Within r²SCAN, Co₃Ag₄Cu₅ [P3m1] is found to have a bulk modulus of 141 GPa.

Within PBEsol, Nb2MoO8 [Cmm2] is found to have a mean electron effective mass of 1.24 m_e.

Na₄BaAs₂ [R3̄m] (under biaxial strain of +1% in the (101̄0) plane) was studied in SevenNet-0 (machine-learned potential), where its energy relative to the unstrained cell equals 0.557 meV/atom and its mean in-plane stress, positive in tension equals 0.314 GPa.

Within TASK, U₂Ni₂In [P4/mbm] is found to have a net magnetic moment of 0.86 μB/atom.

Within HSE06+D3, C₄H₁₀N₂O₂ [Pnma] (under biaxial strain of -0.8% in the (100) plane) is found to have a computed band gap of 6.18 eV.

tetragonal BaCoS₂ was studied in PBEsol, where its volume equals 20.1 Å³/atom. In the lab, it shows a volume of 23.32 Å³/atom (diffraction).

Within MACE-MPA-0 (machine-learned potential), HfMo₃V₂N₆ [P3m1] (remark: without LO-TO splitting) is found to have a highest zone-center phonon frequency of 553 cm-1.

Within optPBE-vdW, Pd₄Cd₃Al [I4/mmm] is found to have a volume of 17.0 Å³/atom.

Within r²SCAN, SrOsF₆ [R3̄m] is found to have a net magnetic moment of 0.25 μB/atom.

TiO2 [P6222] (started as P6222) was studied in LDA, where its energy relative to the P63/mmc structure equals -5.14 meV/atom.

Within optPBE-vdW, MgBi2Te4 [R-3m] is found to have a hole mass (harmonic mean over directions) of 0.331 m_e, a shear modulus (Hill average) of 16.54 GPa, a Young's modulus (Hill average) of 41.39 GPa, an elastic constant C11 of 61.70 GPa and an elastic constant C12 of 20.48 GPa.

Within r²SCAN, FrCrSe₂ [R3̄m] is found to have a formation energy of -1.01 eV/atom.

Within PBEsol, CsKNa₂Mg₄As₄ [I4mm] is found to have a mean electron effective mass of 0.12 m_e.

Hf₂Ir₃Ni₃ [Pmmm] was studied in LDA, where its density of states within about 0.2 eV of the Fermi level equals 0.869 states/eV per atom.

Within evGW@r2SCAN, Sc₆TeO₁₂ [R3̄] (pressure: 12 GPa) is found to have an onset of strong absorption (10 per μm) of 7.814 eV, a reflectance at 589 nm of 9.908 %, a refractive index at 589 nm of 1.919, an extinction coefficient at 589 nm of 0.000, a refractive index at 193 nm of 2.213 and an extinction coefficient at 193 nm of 0.000.

CdZn₃O₄ [R3̄m] (under biaxial strain of +2% in the (0001) plane) was studied in SevenNet-0+D3(BJ) (machine-learned potential), where its energy relative to the unstrained cell equals 6.767 meV/atom and its mean in-plane stress, positive in tension equals 5.018 GPa.

BeAs₂ [C2/c] (pressure: 12 GPa) was studied in r²SCAN, where its volume equals 16.8 Å³/atom.

Within TM, La₂Mn₂CSi₂ [C2/m] (remark: doubtful: it includes the strain energy of another functional's geometry) is found to have a formation energy of -0.56 eV/atom.

Within SevenNet-0 (machine-learned potential), V₄CrSi₃ [I4/mcm] is found to have an elastic constant C44 of 34.17 GPa, a Poisson's ratio (Hill average) of 0.383, a longitudinal speed of sound in a polycrystal of 6.723 km/s, a transverse speed of sound in a polycrystal of 2.929 km/s and an elastic Debye temperature of 420.2 K.

Within PBEsol, Ni₂Te₃ [R3̄] (remark: without LO-TO splitting) is found to have a highest zone-center phonon frequency of 212 cm-1.

MgPd₅In₂ [I4/mmm] was studied in r²SCAN, where its volume equals 16.4 Å³/atom.

CdO [Fm-3m] was studied in LDA+U, where its density of states within about 0.2 eV of the Fermi level equals 0.215 states/eV per atom, its mean Fermi velocity equals 2.384 10⁵ m/s, its shear modulus (Hill average) equals 51.21 GPa, its Young's modulus (Hill average) equals 139.1 GPa, its elastic constant C11 equals 240.4 GPa and its elastic constant C12 equals 124.8 GPa.

Sc₄CoAg₃ [P4/mmm] (uniaxial strain ε = +3.6% along [001]) was studied in PBEsol, where its density of states within about 0.2 eV of the Fermi level equals 0.888 states/eV per atom, its spin polarisation near the Fermi level equals -2.19 %, its largest spin moment on one atom equals 0.618 μB, its magnetocrystalline anisotropy (positive for an easy axis) equals -0.002 meV/atom, its magnetocrystalline anisotropy per volume (positive for an easy axis) equals -0.022 MJ/m³ and its orbital moment of the most magnetic element equals 0.036 μB.

Within r²SCAN, La₂HfRh₄Si₃ [P4̄m2] (with the lattice vectors of La₂HfRh₄Ge₃) is found to have a mean distance to the nearest neighbour of 2.669 Å and a mean distance from the Si site to its first shell of neighbours of 2.523 Å.

CuZnO2 [I41/amd] was studied in r2SCAN+D4, where its density of states within about 0.2 eV of the Fermi level equals 0.212 states/eV per atom, its spin polarisation near the Fermi level equals -98.43 % and its largest spin moment on one atom equals 0.620 μB.

Y₄Au₂ZnGa [R3̄m] was studied in HSE06, where its formation energy equals -0.71 eV/atom.

Ir₇Hg [Fm3̄m] was studied in PBEsol, where its longitudinal speed of sound in a polycrystal equals 5.051 km/s, its transverse speed of sound in a polycrystal equals 2.744 km/s and its elastic Debye temperature equals 372.1 K.

Within EAM (force field), MoFe₂Pt₃ [P4/mmm] (under biaxial strain of -2.4% in the (001) plane) is found to have a volume of 13.7 Å³/atom.

NaPbLaBr6 [P3] was studied in G0W0+BSE (remark: doubtful), where its binding energy of the lowest direct exciton equals 0.581 eV and its refractive index at 589 nm with excitons equals 2.279.

Ga₄AlSb₅ [Cm] was studied in PBEsol (remark: doubtful: it relaxed to a cell whose proportions differ from the given one's by over 8%), where its formation energy equals -0.11 eV/atom.

Within HISS, GdY₃Ga₄O₁₂ [Pm] is found to have a mean electron effective mass of 0.46 m_e.

CdHg₄SeTe₄ [Imm2] was studied in PBEsol, where its shear modulus (Hill average) equals 14.25 GPa, its Young's modulus (Hill average) equals 38.54 GPa, its Poisson's ratio (Hill average) equals 0.352, its longitudinal speed of sound in a polycrystal equals 2.879 km/s, its transverse speed of sound in a polycrystal equals 1.376 km/s and its elastic Debye temperature equals 143.4 K.